Compound; Symmetry; Functional; Remark; Result; experiment
olivine LiFePO₄; -; revPBE; -; spin moment of Fe 3.34 μB; ordered moment = 4.09 μB (for Fe)
szomolnokite (FeSO4·H2O); C2/c; r2SCANh; -; spin moment of Fe 3.46 μB; -
beta-FeSO₄; -; revTPSS; -; spin moment of Fe 3.32 μB; FeSO4 (CrVO4 type, Cmcm): ordered moment = 4.1 μB (for Fe)
rhombohedral BiFeO₃; -; AM05; -; spin moment of Fe 3.40 μB; ordered moment = 3.9 μB (for Fe, give or take 0.2, including the spin that spreads onto neighbouring oxygen, at 5 K, by inelastic neutron scattering, on a single crystal)
hexagonal FeGe; -; revPBE+D3; -; spin moment of Fe 1.44 μB; ordered moment = 1.67 μB (hexagonal, for Fe, 4.2 K)
cubanite (CuFe2S3); Pnma; hybrid DFT (HSE06); -; spin moment of Fe 3.56 μB; ordered moment = 3.2 μB (for Fe, roughly)
gillespite (BaFeSi₄O₁₀); -; DFT-PBEsol; -; spin moment of Fe 3.30 μB; -
tetragonal FeTe; -; r2SCANh; -; spin moment of Fe 3.29 μB; ordered moment = 2 μB (for Fe, approximate, slightly off-stoichiometric)
FeGe2; I4/mcm; MS2; -; spin moment of Fe 1.38 μB; ordered moment = 1 μB (for Fe, 4.2 K, approximate)
FeV2O4; Fd-3m; PBE+D3; D3 may have made this false; "spin moment of Fe 3.07 μB; spin moment of V 1.46 μB"; ordered moment = 0.85 μB (spinel, for V)
marcasite-type FeSe₂; No. 58; DFT (LDA); -; spin moment of Fe 0.00 μB; -
franklinite (ZnFe₂O₄); -; r2SCAN0; -; "spin moment of Fe 4.12 μB; spin moment of O 0.29 μB"; ordered moment = 4 μB (for Fe, 4.2 K)
cubic Fe₃O₄; -; hybrid DFT (HSE06); -; spin moment of Fe 3.99 μB; ordered moment = 3.82 μB (for Fe, A site, polarized neutron diffraction)
inverse Heusler Fe2CoSi; F-43m; vdW-DF-cx; -; "spin moment of Fe 2.62 μB; spin moment of Co 1.04 μB"; -
siderite (FeCO3); R-3c; HSEsol; -; spin moment of Fe 3.47 μB; ordered moment = 5 μB (calcite type, for Fe, neutron diffraction)
hexagonal Fe₂P; -; HSE06+D3; -; spin moment of Fe 2.99 μB; ordered moment = 2.2 μB (for Fe, the largest, at the site with five P neighbours, by neutron diffraction)
orthorhombic FeTe₂; -; revTPSS; -; spin moment of Fe 0.00 μB; -
kagome Fe₃Sn₂; -; r2SCAN+D4; -; spin moment of Fe 2.61 μB; ordered moment = 2.02 μB (rhombohedral, for Fe, 4.2 K)
orthorhombic LuFeO₃; No. 62; B3LYP; -; spin moment of Fe 3.92 μB; LuFeO3 (P63cm): ordered moment = 2.84 μB (for Fe, 6 K, neutron diffraction)
Tb3Fe5O12; Ia-3d; HSE06+D3; 4f moments left out; spin moment of Fe 4.01 μB; -
chalcopyrite AgFeSe₂; -; PBE+U; -; spin moment of Fe 3.35 μB; -
SrFe₂As₂; No. 139; DFT (LDA); -; spin moment of Fe 0.00 μB; ordered moment = 0.94 μB (for Fe)
FeSi₂; No. 64; r2SCAN+rVV10; -; spin moment of Fe 0.00 μB; -
D03 Fe₃Ga; -; optB86b-vdW; -; spin moment of Fe 2.42 μB; ordered moment = 1.7 μB (for Fe)
NdFeO₃; No. 62; optB86b-vdW; 4f moments left out; spin moment of Fe 3.53 μB; ordered moment = 4.57 μB (orthorhombic perovskite, powder, for Fe, neutron diffraction)
CuAl2-type Fe₂B; -; r2SCAN+D4; -; spin moment of Fe 2.43 μB; ordered moment = 1.9 μB (tetragonal CuAl2-type, for Fe)
pyrite FeS2; Pa-3; HSE06+D3; -; spin moment of Fe 0.00 μB; -
Fe₂MnGa; No. 225; revPBE+D3; -; "spin moment of Fe 0.00 μB; spin moment of Mn 2.24 μB"; -
rutile-type FeF₂; -; r2SCAN+rVV10; -; spin moment of Fe 3.38 μB; ordered moment = 4.05 μB (rutile, powder, for Fe, neutron diffraction)
hedenbergite (CaFeSi₂O₆); -; BEEF-vdW; -; spin moment of Fe 3.44 μB; -
alpha-Fe; -; r2SCANh; -; spin moment of Fe 3.02 μB; ordered moment = 2.2 μB (for Fe, neutron scattering)
Ba₂BiFeS₅; No. 62; RPBE; -; spin moment of Fe 3.35 μB; ordered moment = 3.78 μB (for Fe, at a low temperature, by neutron diffraction, on a powder)